Simulation summary

Formula & Symmetry & Case & Functional & Remark & Result & experiment \\
\hline
In2CuAg & Pm & - & DFT-LDA & doubtful: it includes the strain energy of another functional's geometry & E_f 0.04 eV atom⁻¹ & - \\
CsSrInBr6 & P312 & - & PET-MAD-S 1.6 (machine-learned potential) & - & elastic tensor component C44 6.31 GPa; Poisson's ratio from the Hill-averaged bulk and shear moduli 0.363; polycrystalline longitudinal sound velocity 2.351 km s⁻¹; isotropic aggregate VS 1.091 km s⁻¹; θD from elastic constants 104.3 K & - \\
Pb7S2Se2Te3 & R-3m & - & r2SCAN meta-GGA & - & hole effective mass (harmonic mean over directions) 0.151 m_0 & - \\
MgHfIrIn & F-43m & - & DFT (PBEsol) & - & E_f -0.46 eV atom⁻¹ & - \\
Cs2AgYCl6 & Fm-3m & - & DFT (PBEsol) & - & average volume per atom 29.5 Å3/atom & - \\
Mg2Hg3Zn3Te8 & P3m1 & - & DFT-LDA & doubtful: it includes the strain energy of another functional's geometry & E_f -0.37 eV atom⁻¹ & - \\
SrAgPO4 & I-4 & - & r²SCAN+D3(BJ) & - & E_f -2.30 eV atom⁻¹ & - \\
Cd2ZnTe3 & Cmc21 & - & HSE06 hybrid DFT & - & calculated Eg 1.69 eV & - \\
Ba4PdP & P2/m & - & r2SCAN meta-GGA & - & average volume per atom 49.2 Å3/atom & - \\
Cs2CoCl6 & Fm-3m & - & HSE06 hybrid DFT & doubtful: the run may have ended in a false, metastable or unconverged electronic or spin state & N(E) within ~0.4 eV of EF 0.657 states/eV per atom; degree of spin polarisation around EF -72.00 %; largest local magnetic moment (spin contribution) 0.145 μB & - \\
Ta2Pt2In & I4/mmm & - & HSE06 hybrid DFT & - & calculated Eg 0.00 eV & - \\
TiMoZnAl & Pmmm & - & DFT (PBEsol) & - & compression modulus 157 GPa & - \\
CuSn & P21/m & - & HSE06 hybrid DFT & - & lowest ω_opt(Γ) (< 0 if imaginary) 79.92 1/cm & - \\
rutile GeO2 & P42/mnm & - & r2SCAN meta-GGA & - & mean electronic dielectric constant ε∞ 4.008; long-wavelength refractive index n∞ averaged over polarisation directions 2.002; refractive index difference ne − no 0.081 & electronic permittivity = 4.4 (along c), refractive index = 2.05 (tetragonal, rutile); GeO2 (hexagonal, P3121): size of the birefringence = 0.04 \\
MgHg2Be2S5 & Imm2 & - & r2SCAN meta-GGA & - & CBM effective mass 0.23 m_0 & - \\
Co2SbAsO2 & P21 & - & HSE06 hybrid DFT & - & D_calc 7.683 g/cm³; average nearest-neighbor distance 1.962 angstrom; length of lattice vector a 5.301 angstrom; unit-cell edge length b 5.336 angstrom; unit-cell parameter c 5.297 angstrom; lattice parameter β (conventional cell) 90.50 degrees & - \\
SrCa2As2 & P-3m1 & - & DFT (PBEsol) & - & average volume per atom 29.6 Å3/atom & - \\
Zn2SnTe2Se2 & P2 & pressure: 4 GPa & HISS & - & average volume per atom 26.4 Å3/atom & - \\
TaRu2Si & P4/mmm & - & DFT-LDA & - & θD from elastic constants 423.0 K & - \\
BaS2O6 & R3 & - & rVV10 & - & CBM effective mass 1.16 m_0 & - \\
LuScIn4S8 & C2/m & - & optB88-vdW & doubtful: it includes the strain energy of another functional's geometry & E_f -1.16 eV atom⁻¹ & - \\
orthorhombic WSnO4 & - & - & DFT (PBEsol) & - & lowest ω_opt(Γ) (< 0 if imaginary) 27.14 1/cm & - \\
chalcopyrite magnesium silicon nitride & I-42d & pressure: 5 GPa & r2SCAN meta-GGA & - & lowest ω_opt(Γ) (< 0 if imaginary) 311.9 1/cm; directionally averaged lattice thermal conductivity κL at 300 K 73.49 W/m·K; basal-plane (⊥ c) lattice thermal conductivity at T = 300 K 76.75 W/m·K; lattice thermal conductivity parallel to c (300 K) 66.96 W/m·K; Tr(κL)/3 at 300 K with zero isotopic mass variance 78.81 W/m·K & MgSiN2 (Pna21) at ambient pressure: thermal conductivity = 23 W/(m K) (polycrystal, 300 K), thermal conductivity = 23 W/(m K) (ceramic, 300 K) \\
CaCuO2 & P4/mmm & - & PBEsol+DMFT & - & maximum dynamically screened moment of a d shell in the paramagnetic state 0.216 μB; largest unscreened (instantaneous) d-shell local moment 0.788 μB; quasiparticle mass enhancement 1/Z 1.973 & - \\
K2CsOI & P4/mmm & - & r2SCAN meta-GGA & - & calculated lowest direct bandgap 0.892 eV & - \\
CaBiS2Br & C2/m & +1% (010) biaxial strain & r2SCAN meta-GGA & - & calculated Eg 2.32 eV & - \\
Zr3NbSi4 & Pm & - & DFT (PBEsol) & - & E_f -0.92 eV atom⁻¹ & - \\
HgGaBr4 & P-1 & at 4.5 GPa & r²SCAN+D3(BJ) & without LO-TO splitting & highest optical phonon frequency at Γ 306 1/cm & - \\
IrSn & Cmcm & - & DFT (PBEsol) & - & average volume per atom 19.2 Å3/atom & IrSn (P63/mmc): volume = 19.05 Å³/atom (diffraction) \\
SrAsH & P21/m & - & HSE06 hybrid DFT & - & min. Sr–1NN distance 2.736 angstrom; distance from Sr to its farthest first-shell neighbor 2.758 angstrom & - \\
LaCoGa5 & P4/mmm & - & DFT (PBEsol) & without LO-TO splitting & highest optical phonon frequency at Γ 231 1/cm & - \\
GaAl2PAs2 & P3m1 & pressure: 1 GPa & PET-OMAD-S (machine-learned potential) & - & average volume per atom 21.7 Å3/atom & - \\